{"compound": "TaWGe", "space_group": "Ima2", "method": "r2SCAN meta-GGA", "calculated VBM–CBM gap [eV]": 0.0}
{"compound": "zinc-blende cadmium telluride", "system": "temperature: 300", "experimental value": "thermal conductivity = 5.85 W/(m K) (sphalerite, 300 K)", "method": "r2SCAN+rVV10", "lattice thermal conductivity along the c axis at room temperature (BTE, r2SCAN) [W/m-K]": 5.49}
{"compound": "Ta2Sr4O9", "space_group": "P-3c1, No. 165", "experimental value": "Ta2Sr4O9 (cubic): band gap = 4.81 eV (powder)", "method": "HSE06 hybrid DFT", "calculated smallest direct band-gap energy Eg,dir [eV]": 5.79, "calculated Eg (with SOC) [eV]": 5.79, "mass density [g/cm3]": 6.21, "ΔE vs. competing phases [meV atom⁻¹]": 34}
{"compound": "SmAl2C2", "space_group": "Pnma", "method": "r2SCAN meta-GGA", "width of the hyperbolic energy window [eV]": 0.00, "chroma √(a*² + b*²)": 13, "lightness in CIE L*a*b* colour space": 57, "a* (redness/greenness)": -4, "CIELAB b*": -12, "lowest principal plasma energy [eV]": 2.48}
{"compound": "KSbO5H4", "space_group": "P-1, No. 2", "method": "r2SCAN, without spin-orbit coupling, over all directions", "effective mass of electrons [m_e]": 0.49}
{"compound": "AgNbO3", "space_group": "Pbcm", "experimental value": "volume = 12.15 Å³/atom (292 K, diffraction)", "method": "r2SCAN+rVV10", "atomic volume [Å3/atom]": 12}
{"compound": "Rb2BaGeTe4", "space_group": "P212121", "system": "temperature: 300", "method": "Boltzmann equation in PET-MAD, on a structure that the potential relaxed and DFT didn't", "MLIP-predicted mean relative line width of the phonon modes at room temperature from the Peierls-Boltzmann equation [%]": 8.11}
{"compound": "As2Te2Se", "space_group": "P21/c", "method": "r2SCAN+rVV10", "compression modulus [GPa]": 20}
{"compound": "Ba2CaMoO6", "space_group": "I4/m", "experimental value": "Ba2CaMoO6 (Fm-3m): volume = 14.71 Å³/atom (diffraction)", "method": "r2SCAN+U", "atomic volume [Å3/atom]": 15}
{"compound": "phosphorus trifluoride", "space_group": "Pc, No. 7", "system": "spin-paired calculation", "method": "r2SCAN+rVV10", "E_form [eV/atom]": -2.5}
{"compound": "SnAu2Pa", "space_group": "P6_3/mmc, No. 194", "method": "r2SCAN meta-GGA", "calculated VBM–CBM gap [eV]": 0.0}
{"compound": "NaZnAlS3", "space_group": "Pmn21", "method": "r2SCAN meta-GGA", "net spin moment [μ_B/atom]": 0.0}
{"compound": "CuMg(SO4)2", "space_group": "P21/c", "method": "r2SCAN+U", "MFP above which phonons contribute half of κL at room temperature from the Boltzmann transport equation with r²SCAN+U [nm]": 20.4, "r2SCAN+U BTE 4ph share of heat-carrying phonon scattering at room temperature [%]": 16.8}
{"compound": "Ga3Pt2 (10-10)", "space_group": "P6_3/mmc, No. 194", "method": "GGA-PBEsol", "surface formation energy [J/m2]": 1.0}
{"compound": "ZnCuF4", "space_group": "C2/m, No. 12", "method": "r2SCAN+U", "atomic volume [Å3/atom]": 11}
{"compound": "Ge3AsP", "space_group": "C2/m, No. 12", "method": "HSE06 hybrid DFT", "E_form [eV/atom]": 0.0}